Computed values

r2SCAN+SOC gives IrMo$_{2}$O$_{6}$ in P$\bar{3}$m1 (at 5 GPa) (remark: not the ground state) a net magnetization of 0.43 μB per atom. PET-MAD-S 1.6+D3(BJ) (machine-learned potential) predicts that BrCsF$_{6}$ in R$\bar{3}$m (-3% uniaxial strain along [0001]) has a V/N of 17.7 Å³/atom. In experiments on unstrained BrCsF6 (R-3), the volume is 17.48 Å³/atom (diffraction). PET-OMat-S (machine-learned potential) predicts that AgFe$_{8}$ in I4/mmm has a shear modulus (VRH average) of 52.83 GPa, a VRH-averaged elastic modulus E of 140.7 GPa, an elastic stiffness constant C$_{11}$ of 174.6 GPa, an elastic stiffness constant C$_{12}$ of 128.7 GPa, an elastic stiffness constant C$_{13}$ of 118.2 GPa and an elastic stiffness constant C$_{33}$ of 175.3 GPa. DFT-r2SCAN predicts that H$_{2}$KO$_{6}$RbS$_{2}$ in P1 (+3% uniaxial strain along [001], other dimensions held) has an effective mass of electrons of 1.54 m_e. SevenNet-l3i5 (machine-learned potential) gives Pb$_{5}$S$_{3}$SnTe$_{3}$ in P3m1 a V/N of 30.6 Å³/atom. DFT-r2SCAN predicts that Cs$_{4}$K$_{2}$PSb in P$\bar{6}$m2 has an effective mass of electrons of 0.20 m_e. WC predicts that Li2PbGeS3Se in Cmm2 (Cm order with 44% unlike pairs) has an effective mass of electrons of 0.39 m_e. MACE-MPA-0 (machine-learned potential) predicts that La2Ni4ZnGa3 in P-4m2 has a V/N of 17.8 Å³/atom. r2SCAN+SOC gives Cr$_{2}$NbO$_{8}$Ti in C222 (at 6 GPa) a net magnetization of 0.42 μB per atom. EAM (force field) gives Al$_{4}$AuNi$_{7}$ in Pm a V/N of 13.5 Å³/atom. DFT-PBEsol gives Al$_{2}$Ba$_{2}$O$_{5}$ in P4/mmm (at 20 GPa) a shear modulus (VRH average) of 107.1 GPa, a VRH-averaged elastic modulus E of 276.7 GPa, an elastic stiffness constant C$_{11}$ of 325.9 GPa, an elastic stiffness constant C$_{12}$ of 226.2 GPa and an elastic stiffness constant C$_{13}$ of 136.0 GPa. revTPSS gives CaCu$_{2}$Sn$_{2}$ in Cmcm (remark: doubtful: it includes the strain energy of another functional's geometry) a ΔE$_{f}$ of -0.30 eV/atom.